Computed values

We ran PET-OMat-S (machine-learned potential) on Al1 Cu1 Ti1 (space group I4mm) and found that its C44 is 99.92 GPa, its VRH Poisson's ratio is 0.289, its longitudinal wave speed c_L in a polycrystal is 6.212 km s⁻¹, its transverse elastic wave velocity in the polycrystal is 3.386 km s⁻¹ and its Θ_D (elastic) is 460.5 K.

In experiments on InN (P63mc), the Vickers hardness is 11.2 GPa and the Debye temperature is 660 K (wurtzite, calorimetric, calorimetry). In experiments on InN (P63mc), the C44 is 55 GPa (film, grazing-incidence inelastic x-ray scattering). When wurtzite InN is calculated with GGA-PBEsol (remark: doubtful), the C44 is 47.02 GPa, the VRH Poisson's ratio is 0.327, the Vickers hardness predicted by an empirical model is 7.995 GPa, the longitudinal wave speed c_L in a polycrystal is 5.464 km s⁻¹, the transverse elastic wave velocity in the polycrystal is 2.768 km s⁻¹ and the Θ_D (elastic) is 370.7 K.

When P1 Ta1 (space group I41md) is calculated with PET-OMAD-S (machine-learned potential), the C44 is 106.4 GPa, the VRH Poisson's ratio is 0.272, the longitudinal wave speed c_L in a polycrystal is 5.519 km s⁻¹, the transverse elastic wave velocity in the polycrystal is 3.088 km s⁻¹ and the Θ_D (elastic) is 410.9 K.

We ran PET-MAD-S 1.6 (machine-learned potential) on Ga1 O6 Sr2 V1 (space group P4/mmm) and found that its C44 is 116.0 GPa, its VRH Poisson's ratio is 0.239, its longitudinal wave speed c_L in a polycrystal is 7.469 km s⁻¹, its transverse elastic wave velocity in the polycrystal is 4.376 km s⁻¹ and its Θ_D (elastic) is 640.1 K.

When ordered CdS0.5Se0.5 (space group P4/mmm) is calculated with DFT-LDA, the C44 is 31.72 GPa.

When rock-salt InAs (space group Fm-3m) is calculated with r2SCAN meta-GGA, the C44 is 22.26 GPa.

We ran MACE-MPA-0 (machine-learned potential) on Ba1 Hg1 O2 (space group R-3m) and found that its C44 is 1.91 GPa, its VRH Poisson's ratio is 0.422, its longitudinal wave speed c_L in a polycrystal is 3.161 km s⁻¹, its transverse elastic wave velocity in the polycrystal is 1.158 km s⁻¹ and its Θ_D (elastic) is 134.2 K.

We ran PET-OMat-S (machine-learned potential) on Ag1 Bi4 Li1 Nd2 (space group P-4m2) and found that its C44 is 28.67 GPa.

When Ru (A3, P63/mmc) is measured, the Debye temperature is 580 K. When Ru (P63/mmc) is measured, the transverse speed of sound is 3668 m/s (polycrystal, 293 K). When Ru (hcp, P63/mmc) is measured, the Poisson's ratio is 0.25 (298 K, annealed) and the longitudinal speed of sound is 6530 m/s, or 6.53 km/s (293 K). We ran GGA-PBE on fcc Ru and found that its C44 is 251.8 GPa, its VRH Poisson's ratio is 0.242, its longitudinal wave speed c_L in a polycrystal is 6.818 km s⁻¹, its transverse elastic wave velocity in the polycrystal is 3.976 km s⁻¹ and its Θ_D (elastic) is 547.1 K.

When LiRhIn2 (space group Fm-3m) is calculated with GGA-PBEsol, the C44 is 72.36 GPa, the VRH Poisson's ratio is 0.322, the longitudinal wave speed c_L in a polycrystal is 4.356 km s⁻¹, the transverse elastic wave velocity in the polycrystal is 2.232 km s⁻¹ and the Θ_D (elastic) is 291.8 K.

When C1 Hf2 N2 Zr1 (space group I4/mmm) is calculated with MACE-MPA-0 (machine-learned potential), the C44 is 149.8 GPa, the VRH Poisson's ratio is 0.249, the longitudinal wave speed c_L in a polycrystal is 6.643 km s⁻¹, the transverse elastic wave velocity in the polycrystal is 3.841 km s⁻¹ and the Θ_D (elastic) is 554.2 K.

When Cs1 I2 Tl1 (space group P4/mmm) is calculated with MACE-MPA-0 (machine-learned potential), the C44 is 3.91 GPa, the VRH Poisson's ratio is 0.294, the longitudinal wave speed c_L in a polycrystal is 1.927 km s⁻¹, the transverse elastic wave velocity in the polycrystal is 1.041 km s⁻¹ and the Θ_D (elastic) is 97.58 K.

When Cd1 Na1 O2 (space group P4/mmm) is calculated with SevenNet-0 (machine-learned potential), the C44 is 29.59 GPa, the VRH Poisson's ratio is 0.287, the longitudinal wave speed c_L in a polycrystal is 4.761 km s⁻¹, the transverse elastic wave velocity in the polycrystal is 2.603 km s⁻¹ and the Θ_D (elastic) is 367.9 K.

We ran PET-MAD-S 1.6 (machine-learned potential) on ordered ZnS0.5Se0.5 (space group P3m1) and found that its C44 is 27.63 GPa.

When YSe (space group Fm-3m) (on the lattice of YS) is calculated with DFT-LDA, the C44 is 17.33 GPa and the VRH Poisson's ratio is 0.343.

When Ag5 Mg1 P1 (space group P4/mmm) is calculated with PET-OMat-S (machine-learned potential), the C44 is 22.43 GPa, the VRH Poisson's ratio is 0.369, the longitudinal wave speed c_L in a polycrystal is 3.707 km s⁻¹, the transverse elastic wave velocity in the polycrystal is 1.688 km s⁻¹ and the Θ_D (elastic) is 214.3 K.

We ran MACE-MPA-0 (machine-learned potential) on Hf1 Sn3 Te8 (space group R-3m) and found that its C44 is 10.68 GPa, its VRH Poisson's ratio is 0.290, its longitudinal wave speed c_L in a polycrystal is 2.410 km s⁻¹, its transverse elastic wave velocity in the polycrystal is 1.312 km s⁻¹ and its Θ_D (elastic) is 133.5 K.

We ran SevenNet-l3i5+D3(BJ) (machine-learned potential) on 1T-HfSe2 and found that its C44 is 13.86 GPa and its VRH Poisson's ratio is 0.260.

We ran PET-OMAD-S (machine-learned potential) on Ag2 Ba1 Sb4 Ti1 (space group P4mm) and found that its C44 is 17.63 GPa.

In the lab, CoFe (Pm-3m) shows an ordered moment of 3 μB (CuZn type, for Fe, ordered state). We ran GGA-PBE on B2 CoFe (space group Pm-3m) and found that its C44 is 130.0 GPa, its largest local magnetic moment (spin contribution) is 2.771 Bohr magnetons, its VRH Poisson's ratio is 0.292, its longitudinal wave speed c_L in a polycrystal is 6.149 km s⁻¹, its transverse elastic wave velocity in the polycrystal is 3.331 km s⁻¹ and its Θ_D (elastic) is 490.5 K.

When Ti6GaPb (space group P-6m2) is calculated with PET-OMat-S (machine-learned potential), the C44 is 41.60 GPa.

As measured, ZnSnAs2 (I-42d) has a transverse speed of sound of 2.49 km/s and a Debye temperature of 271 K (from data near 4 K, thermal conductivity). We ran SevenNet-l3i5 (machine-learned potential) on chalcopyrite ZnSnAs2 (space group I-42d) and found that its C44 is 22.55 GPa, its VRH Poisson's ratio is 0.340, its longitudinal wave speed c_L in a polycrystal is 3.749 km s⁻¹, its transverse elastic wave velocity in the polycrystal is 1.847 km s⁻¹ and its Θ_D (elastic) is 207.3 K.

When Hf1 Ru4 Si4 Ti1 (space group P4/mmm) is calculated with PET-OMat-S (machine-learned potential), the C44 is 42.15 GPa, the VRH Poisson's ratio is 0.358, the longitudinal wave speed c_L in a polycrystal is 5.758 km s⁻¹, the transverse elastic wave velocity in the polycrystal is 2.708 km s⁻¹ and the Θ_D (elastic) is 364.8 K.

When Al1 As4 Ga4 Sb1 (space group I-4m2) is calculated with SevenNet-l3i5 (machine-learned potential), the C44 is 33.46 GPa, the VRH Poisson's ratio is 0.294, the Vickers hardness predicted by an empirical model is 4.137 GPa, the longitudinal wave speed c_L in a polycrystal is 4.403 km s⁻¹, the transverse elastic wave velocity in the polycrystal is 2.376 km s⁻¹ and the Θ_D (elastic) is 270.5 K.

When HfZrN2 (space group P-6m2) is calculated with PET-OMat-S (machine-learned potential), the C44 is 113.3 GPa, the VRH Poisson's ratio is 0.253, the longitudinal wave speed c_L in a polycrystal is 6.404 km s⁻¹, the transverse elastic wave velocity in the polycrystal is 3.684 km s⁻¹ and the Θ_D (elastic) is 533.0 K.

When Ge (Fd-3m) is measured, the microindentation hardness is 800 kgf/mm² (single crystal), the longitudinal speed of sound is 5.32 km/s and the transverse speed of sound is 3.1 km/s (293 K). When Ge (diamond, Fd-3m) is measured, the Poisson's ratio is 0.27 (300 K). When Ge (phase not stated) is measured, the Debye temperature is 374 K (listed as high-temperature value). We ran GGA-PBEsol on lonsdaleite Ge (remark: doubtful) and found that its C44 is 36.71 GPa, its VRH Poisson's ratio is 0.221, its Vickers hardness predicted by an empirical model is 6.983 GPa, its longitudinal wave speed c_L in a polycrystal is 4.958 km s⁻¹, its transverse elastic wave velocity in the polycrystal is 2.968 km s⁻¹ and its Θ_D (elastic) is 343.9 K.

When ordered CdSe0.75Te0.25 (space group P3m1) is calculated with GGA-PBEsol, the C44 is 12.13 GPa, the VRH Poisson's ratio is 0.368, the longitudinal wave speed c_L in a polycrystal is 3.425 km s⁻¹, the transverse elastic wave velocity in the polycrystal is 1.563 km s⁻¹ and the Θ_D (elastic) is 169.6 K.

When CuAu-ordered InGaSb2 (space group P-4m2) is calculated with GGA-PBEsol (remark: doubtful), the C44 is 30.96 GPa, the VRH Poisson's ratio is 0.292, the Vickers hardness predicted by an empirical model is 3.404 GPa, the longitudinal wave speed c_L in a polycrystal is 3.692 km s⁻¹, the transverse elastic wave velocity in the polycrystal is 2.000 km s⁻¹ and the Θ_D (elastic) is 210.3 K.

We ran r2SCAN meta-GGA on Ac2 Ge1 Zn1 (space group Fm-3m) and found that its C44 is 26.17 GPa, its VRH Poisson's ratio is 0.304, its longitudinal wave speed c_L in a polycrystal is 3.093 km s⁻¹, its transverse elastic wave velocity in the polycrystal is 1.641 km s⁻¹ and its Θ_D (elastic) is 176.5 K.

Experiment gives CdSnAs2 (I-42d) a transverse speed of sound of 2.06 km/s and a Debye temperature of 234.4 K (T to 0 K). We ran GGA-PBEsol on chalcopyrite CdSnAs2 and found that its C44 is 32.33 GPa, its VRH Poisson's ratio is 0.310, its longitudinal wave speed c_L in a polycrystal is 3.917 km s⁻¹, its transverse elastic wave velocity in the polycrystal is 2.053 km s⁻¹ and its Θ_D (elastic) is 225.1 K.

We ran PET-OMat-S (machine-learned potential) on C2 V1 Zr1 (space group P4/mmm) and found that its C44 is 152.0 GPa, its VRH Poisson's ratio is 0.219, its longitudinal wave speed c_L in a polycrystal is 8.569 km s⁻¹, its transverse elastic wave velocity in the polycrystal is 5.138 km s⁻¹ and its Θ_D (elastic) is 758.3 K.

We ran SevenNet-0 (machine-learned potential) on Al1 As3 In2 (space group P3m1) (with the lattice vectors of In2GaAs3) and found that its C44 is 18.15 GPa, its VRH Poisson's ratio is 0.309, its longitudinal wave speed c_L in a polycrystal is 3.978 km s⁻¹, its transverse elastic wave velocity in the polycrystal is 2.090 km s⁻¹ and its Θ_D (elastic) is 229.9 K.